Simulation summary

At the PBEsol level, monoclinic ZrO2 (P21/c) alloyed with Ce at 6.25% of the metal sites (on a (001) polar-phase template at -2% epitaxial strain, in its own energetically favored orientation, one Zr30Ce2O64 quasirandom configuration) (remark: not checked against measurements) shows a shortest axis of the pseudocubic unit cell of 4.976 Å, an intermediate pseudocubic lattice constant of 5.168 Å and a longest cell edge in the pseudocubic setting of 5.403 Å.
At the r²SCAN+rVV10 level, initially bare Si0.5Ge0.5(100), with buckled dimers (p(2×2)), after adsorbing 0.8 HCl per nm² (1.23 nm² surface cell) (remark: one random arrangement of the alloy) shows a mean net atomic charge (Bader) of added H with 1 Ge neighbors of -0.29 e and a d(H-Ge), mean for added H bonded to 1 Ge of 1.534 Å.
At the rev-vdW-DF2//r²SCAN+rVV10 level, the reaction CH3* → CH2* + H* (decomposition of an adsorbed fragment; the group's H moves to a surface C atom that is bonded to its site) at the two atoms of one dimer (C-CH3 and bare C) on otherwise H-covered diamond(001)-2×1 (1.01 nm² surface cell) (remark: not checked against measurements) shows a reaction energy of -0.26 eV.
At the r²SCAN-D4//ωB97X-D3(BJ) level, dissociative electron attachment to gas-phase CHF2OCH3 yielding H⁻ and CHF2OCH2 (parent molecule: difluoromethyl methyl ether) (remark: not checked against measurements) shows a 0 K thermochemical threshold energy of 3.35 eV.
At the ωB97M-V//ωB97X-D3(BJ) level, the gas-phase dissociative electron attachment e⁻ + HfMe(NMe2)2 → HfMe(NMe2) + NMe2⁻ (remark: not checked against measurements; the spin-orbit correction may lower a closed shell slightly too much) shows a 0 K thermochemical threshold energy of 3.31 eV.
According to ωB97M-V//ωB97X-D3(BJ), the gas-phase ion-pair dissociation e⁻ + TiOF2 → TiOF⁺ + F⁻ + e⁻ (remark: not checked against measurements) has a 0 K thermochemical threshold energy of 10.82 eV.
At the r²SCAN molecular dynamics level, a recoil event initiated on the oxygen sublattice of Al2O3 (corundum structure, PKA coordinated by 4 Al, 190-atom supercell at 0 K, recoil direction [-0.23 1 -0.77 0.51], 55° from the direction to a bonded neighbor, impact parameter 0.7 Å with the O atom 2.6 Å ahead) (remark: not checked against measurements) shows a stored defect energy after relaxation (39.1 eV PKA) of 11.48 eV and a stored defect energy after relaxation (42.8 eV PKA) of 11.48 eV.
At the HSE06 ΔSCF level, a Si atom (bonded to 3 O at 1.64 Å and 1 Ge at 2.46 Å; 1.4 Å into the amorphous SiO2 from the interface) in a stack of SiO2 on Si0.75Ge0.25(001) pseudomorphic to Si (remark: atoms' shifts narrowly missed their lab check; one small model of the interface; the alloy is an ordered stand-in; the frozen core made Si's shifts 12% too large in test molecules; includes this model's interface dipole) shows a Si 2p binding energy shift relative to the average inside the Si0.75Ge0.25 layer of 3.09 eV.
According to LDA, wurtzite GaN with Sc on 33.3% of the cation sites ((0001) film at -2% biaxial strain, one quasi-random Ga32Sc16N48 cell, single domain) (remark: not checked against measurements) has an elastic stiffness constant C11 of 304 GPa, an elastic stiffness constant C12 of 162 GPa, an elastic stiffness constant C13 of 138 GPa, an elastic stiffness constant C33 of 285 GPa and an elastic stiffness constant C44 of 64 GPa.
At the RPBE//r²SCAN+rVV10 level, the reaction H(g) → H(surface) on H/Cu(111) with 27.3 H atoms nm⁻² adsorbed on the originally clean surface (0.66 nm² surface cell) (remark: r2SCAN+rVV10 missed its lab check; a rebuilt layer, which a real surface needn't reach) shows a coverage-averaged reaction energy, 0 → this coverage of -2.06 eV.
According to ωB97M-V//ωB97X-D3(BJ), gaseous (CH3)2SiCH2Si(CH3)3 (remark: not checked against measurements) has an adiabatic electron affinity (AEA) of 1.10 eV.
At the r²SCAN + a Boltzmann size-effect model level, RuSb (Pnma) (J ∥ [100] on (010), single crystal, Fuchs-Sondheimer-type diffuse surfaces with p = 0) (remark: not checked against measurements; its bulk resistivity comes from a calculation that missed its lab check) shows a resistivity at 295 K for a film thickness of 5 nm of 115 micro-ohm cm, a resistivity at 295 K for a film thickness of 10 nm of 106 micro-ohm cm and a resistivity at 295 K for a film thickness of 20 nm of 101 micro-ohm cm.
At the r²SCAN+rVV10 level, an unsupported 8-cation-layer HfO2 (100) slab cleaved from the tetragonal P42/nmc phase (indexed with a = 3.6 Å, b = 3.6 Å, c = 5.2 Å, 2 × (O → 2 F) per 37 Å² surface cell on each side) (remark: not checked against measurements; it may have no barrier to the lower form; only metastable) shows an average bond length of surface F bonded to 1 cation of 1.88 Å, an average Bader charge of surface F bonded to 1 cation of -0.66 e, an average surface M–F_3c bond length of 2.29 Å, an average Bader charge of surface F_3c of -0.78 e, an average surface M–O_3c bond length of 2.08 Å and an average Bader charge of surface O_3c of -1.28 e.
According to DD-PBE0, O at an interstitial site in amorphous InGaZnO4 formed by cooling at 270 K/ps (at a site where it rests at charge 0 as a peroxide ion, with O bonded to Ga at 2.05 Å, and O bonded to Zn at 1.98 Å, In at 2.28 Å, In at 2.29 Å, Fermi level at the conduction band minimum, against ½O2) (remark: a learned potential made the glass; not checked against measurements, and a related check on crystals missed; one site in one model) has a ΔEf (charge 0) of 1.37 eV.
At the ωB97M(2) with measured sublimation enthalpies and rev-vdW-DF2's formation energy of the solid level, TaCl5(g) + 13/2 SiHCl3(g) → TaSi2(s) + 9/2 SiCl4(g) + 13/2 HCl(g) (remark: the same calculation in ωB97M-V missed its lab check) shows a heat of reaction at 298 K (ΔH) of 3.28 eV.
At the r²SCAN+rVV10 level, polar orthorhombic (Pca21) HfO2 with Zr on 50% of the cation sites, with the dopants filling adjacent cation planes in turn, normal to the polar phase's b axis (stress-free, Hf16Zr16O64 cell, uniform polarization reversal with oxygen crossing the cation planes, through Pbcm) (remark: not checked against measurements) shows an energy barrier for polarization reversal of 149.3 meV per formula unit, a ΔE(reversed − initial), same dopant site occupancy of 0.0 meV per formula unit and a half the switched polarization along c of 67.5 μC cm⁻².
At the r²SCAN+rVV10 level, Pca21-phase Hf0.5Zr0.5O2 doped with 12.5% La and 6.25% Ce (cation-site basis) and containing 3.12% compensating O vacancies (O-site basis) (fully relaxed, single Hf13Zr13La4Ce2O62 SQS) (remark: not checked against measurements; the polar phase is strongly distorted) shows a one third of the trace of the optical dielectric tensor of 4.95.
According to RPBE ΔSCF on r²SCAN+rVV10 geometries, a C atom (bonded to 3 H and C) of gaseous trimethyl(methylcyclopentadienyl)platinum (Pt(MeCp)Me3) (free molecule) (remark: its lab check passed, but lacked some of these elements) has a binding energy Eb of the carbon 1s level with respect to the vacuum level on a scale anchored to one measured peak of 290.73 eV and a C 1s binding energy shift relative to C bonded to 4 H in gas-phase CH4 of -0.11 eV.
According to CCSD(T)//ωB97X-D3(BJ), dissociative electron attachment to gas-phase GaI yielding I⁻ and Ga (remark: not checked against measurements) has a 0 K thermochemical threshold energy of 0.43 eV.
At the LAK on r²SCAN geometries level, an O atom (bonded to 3 In; 3.37 Å from the defect) at an O vacancy holding two H (charge +2; as one H on metal and a hydroxyl; the missing O was bonded to 4 In; nearest metals In at 2.0 Å, In at 2.3 Å, In at 2.4 Å, In at 3.0 Å and In at 3.7 Å) in a-In2O3 (remark: such values missed their lab check; a learned potential made the glass) shows a ¹⁷O quadrupole coupling constant (C_Q) of 2.89 MHz.
Experimentally, CaRhIn (Pnma) has a = 7.3, b = 4.331, c = 8.288 Å (cell quoted from ICSD entry 410841, on the paper's own axes). According to r²SCAN, CaRhIn (Pnma) (axes b < a < c) has a cell length a of 7.295 Å, a cell length b of 4.341 Å and a unit-cell edge length c of 8.263 Å.
According to PBEsol + Landauer transport, the oxygen-containing Σ = 3 (110) twist boundary in body-centred cubic Mo (interstitial segregant, 4.75 atoms/nm² of boundary) (remark: the same calculation in r2SCAN missed its lab check on pure metals' clean boundaries; may not be converged) has an additional specific resistance due to the solute of 0.365 fΩ m², a specific resistance of 1.11 fΩ m², a mean probability of electron backscattering at the interface of 57.0 % and a Landauer conductance per unit area of 0.5152 ×10¹⁵ S/m².
At the rev-vdW-DF2 level, the reaction Ru(chd)(CO)* → Ru(chd)* + CO* on Ru(10-11) (chd: 1,3-cyclohexadiene) (remark: this method missed its lab check; the barrier may be far too high, as the path may not begin at the reactant's lowest pose) shows an energy barrier for the surface reaction from the adsorbed initial state of 0.82 eV.
At the transition-state theory on r²SCAN+rVV10 level, the reaction N-H* + Hf(MeCp)2Me(OMe) → N-Hf(MeCp)2Me* + MeOH (Hf(MeCp)2Me(OMe) = methoxo(methyl)bis(methylcyclopentadienyl)hafnium) at a full inhibitor layer of acetylacetone (enol) (bound by Hacac + NH2* → C5H7O2* + NH3; 3.4 per nm²), less one molecule per cell, on a-Si3N4 with 4.3 NH2/nm² and 4.3 NH/nm² (lateral cell area 1.16 nm², under 10 Pa of gas) (remark: not checked against measurements; a higher saddle may lie on the way; a spectator ligand has slipped on or left its metal; its edge-sharing tetrahedra may be unusually reactive; one patch of a glass that a learned potential made; the slab has a lower form; with estimated vibrations) shows a log₁₀ of the Arrhenius prefactor for the surface reaction starting from the adsorbed state, in s⁻¹, at 250 °C of 9.8 and a decadic logarithm of the rate coefficient in s⁻¹ for reaction out of the adsorbed state at 250 °C of -22.3.
At the RPBE//rev-vdW-DF2 level, the Al(N(CH3)2)2Cl surface species on the Al-terminated (110) facet of γ-phase TiAl (remark: the same calculation in rev-vdW-DF2 missed its lab check on binding energies) shows a harmonic ΔG_ads at 200 °C, 10 Pa of 0.18 eV, a harmonic ΔG_ads at 300 °C, 10 Pa of 0.50 eV and a harmonic ΔG_ads at 400 °C, 10 Pa of 0.82 eV.
According to ωB97M-V//ωB97X-D3(BJ), loss of O⁻ from gaseous MoOS2⁻ to give MoS2 (remark: not checked against measurements; unsure, as CCSD(T) disagrees) has a ΔE of dissociation at 0 K of 7.84 eV.
At the PBE0-D4//rev-vdW-DF2 level, solid Fe(C4H6)(CO)3 (C4H6 has SMILES C=CC=C) (molecular crystal, space group P212121) (remark: the same calculation in rev-vdW-DF2 missed its lab check on differences between like compounds; melting and decomposition are ignored; this method overstates metal-organics' vapor pressures, on average over tenfold) shows a log₁₀[p_vap(-50 °C)/Pa] of 1.2, a log₁₀[p_vap(0 °C)/Pa] of 3.7, a log₁₀[p_vap(25 °C)/Pa] of 4.7, a log₁₀[p_vap(50 °C)/Pa] of 5.5 and a temperature at which the vapour pressure of the solid reaches 1 Torr of 239 K.
According to HSE06 (partly with r²SCAN force constants) + T-matrix and Boltzmann transport, the point defect Sb_Si in Si (N_defect = 1e20 cm^-3, charge state +1, free-carrier scattering omitted) (remark: the same calculation in r2SCAN missed its lab check on dopants that give free carriers) has a suppression of the phonon thermal conductivity at 300 K of 55 % and an increase in inverse thermal conductivity at 300 K of 7.0 m K/kW.
According to rev-vdW-DF2, H atom adsorbed on Rh(111) at a H precoverage of 12.7 nm⁻² (surface cell area 1.57 nm²) has a net Bader charge of the adsorbate of -0.14 e, a work function change upon adsorption, ΔΦ of -0.01 eV and a highest unscaled harmonic adsorbate frequency ω_max of 1151 cm^-1.
According to r²SCAN, a Ga dangling bond (backed by three N) with added O near the interface of SiO2 on the polar faces of GaN (SiO2/GaN interface 1, gallium-polar (0001) orientation of the GaN, 0.6 Å into the GaN) (remark: one site in one model; a metastable level in HSE06; a lower structure may be missing; the passivant also bonds to other atoms; the same calculation in HSE06 missed its lab check) has a thermodynamic charge-state transition energy (0/-1) from the valence band top of GaN of 0.44 eV.
At the binary-encounter-Bethe (BEB) theory on Hartree-Fock orbitals with an ωB97M-V threshold level, gaseous InH3 (name: indium trihydride) (remark: not checked against measurements) shows a Maxwellian-averaged ionization rate coefficient at an electron temperature of 2 eV of 2e-16 m³/s, a Maxwellian-averaged ionization rate coefficient at an electron temperature of 3 eV of 1.6e-15 m³/s, a Maxwellian-averaged ionization rate coefficient at an electron temperature of 5 eV of 9.5e-15 m³/s and a Maxwellian-averaged ionization rate coefficient at an electron temperature of 10 eV of 4.4e-14 m³/s.
At the harmonic transition-state theory on rev-vdW-DF2 level, MoOBr* → MoBr* + O* on Si-terminated tetragonal MoSi2(112) with 12.1 O/nm² preadsorbed (surface cell area 1.24 nm²) (remark: this method missed its lab check on clean surfaces' barriers; the surface itself rearranges; the layer rearranges into a higher form than its reference, and a lower one may exist; the layer has a lower arrangement that the search missed; the barrier may be too high, as the path starts above the reactants' lowest state; may include a further rebuilding of the surface; may be too fast, as any rise to the separated fragments isn't counted) shows a base-10 logarithm of the forward reaction rate constant in s⁻¹ at 200 °C of -12.3, a base-10 logarithm of the forward reaction rate constant in s⁻¹ at 300 °C of -7.9 and a base-10 logarithm of the forward reaction rate constant in s⁻¹ at 400 °C of -4.8.